Simulation summary

## 4H-ZnS (P63mc), I substituting for S (site 2 of 2), 1 in 16
HSE06 hybrid DFT results
remark: doubtful: the cell, or its vacuum, may be too small for this result
theoretical largest spacing between adjacent energy levels near the Fermi level: 2.345 eV
measured: undoped ZnS (4H, P63mc): band gap 3.85 eV

## Ir$_2$Mo (Pnma), point defect $\mathrm{Ag_{Ir}}$ (site 2 of 2), 1/16 substitution
HSE06 hybrid DFT results
substitution energy E$_{sub}$: 2.74 eV

## PdRa$_2$O$_3$ (Immm), point defect $\mathrm{V_{O}}^{0}$ (next to 2 Pd), 30-atom host supercell
HSE06 hybrid DFT results
theoretical HOMO-LUMO energy gap ΔE$_{HL}$: 0.918 eV

## GaCu$_2$Zr (P6$_3$/mmc)
GGA-PBEsol results
lowest optical-branch frequency at the BZ center (negative for an imaginary mode): 106.7 cm^-1

## Hf2Cr3Si (P63/mmc), Y substituting for Hf, 25% Y
GGA-PBEsol results
average DOS within approximately ±0.4 eV of the Fermi level: 0.989 states/eV per atom

## Ti$_3$ScAs$_2$ (I4mm), point defect $\mathrm{As_{Ti}}^{0}$ (5-fold site), 30-atom supercell, elemental reference states
OFR2 results
remark: doubtful: it includes the strain energy of another functional's geometry
defect formation energy: 2.38 eV

## In$_3$Sc$_2$Sr (101) (P4/mmm), 3.5 Å thin film
r2SCAN meta-GGA results
mean NN distance: 2.995 angstrom
film thickness measured between the outermost atomic centers: 2.003 angstrom
minimum interatomic distance: 2.915 angstrom

## PbFCl-type NdSF
GGA-PBEsol results
cell volume per atom: 17.2 A^3/atom
measured: volume 17.76 Å³/atom (diffraction)

## Pt$_2$RhY (P4/mmm)
r2SCAN-L results
average DOS within approximately ±0.4 eV of the Fermi level: 0.865 states/eV per atom

## AlMo$_4$W (P$\bar{1}$)
GGA-PBEsol results
bulk modulus: 247 GPa

## Ni6Cu3Sn2Sb (P-3m1)
r2SCAN+rVV10 results
cell volume per atom: 12.8 A^3/atom

## GaZnPt$_{12}$Ti$_2$ (I4/mmm)
WC results
remark: doubtful: it includes the strain energy of another functional's geometry
mixing enthalpy with respect to P4/mmm TiPt$_6$Ga and P4/mmm TiPt$_6$Zn: -1.523 meV/atom

## ordered Mg$_{0.75}$Cd$_{0.25}$F$_2$ (Cmmm)
GGA-PBEsol results
unit cell dimension a: 6.685 angstrom
unit-cell parameter b: 6.769 angstrom
c: 6.350 angstrom

## AuBa$_2$Sb (P4/mmm)
GGA-PBEsol results
average DOS within approximately ±0.4 eV of the Fermi level: 0.388 states/eV per atom
Voigt–Reuss–Hill shear modulus: 18.99 GPa
VRH-averaged elastic modulus E: 48.53 GPa
single-crystal elastic constant C11: 60.23 GPa
single-crystal elastic constant C12: 20.06 GPa
single-crystal elastic constant C13: 27.15 GPa

## SnPbMgS$_3$ (P3m1), point defect $\mathrm{Ge_{Sn}}$, 1/4 substitution
AM05 results
remark: doubtful: it includes the strain energy of another functional's geometry
substitution energy E$_{sub}$: 0.48 eV

## CrCu$_2$S$_4$, atomically thin sheet
GGA-PBEsol results
EA: 5.02 eV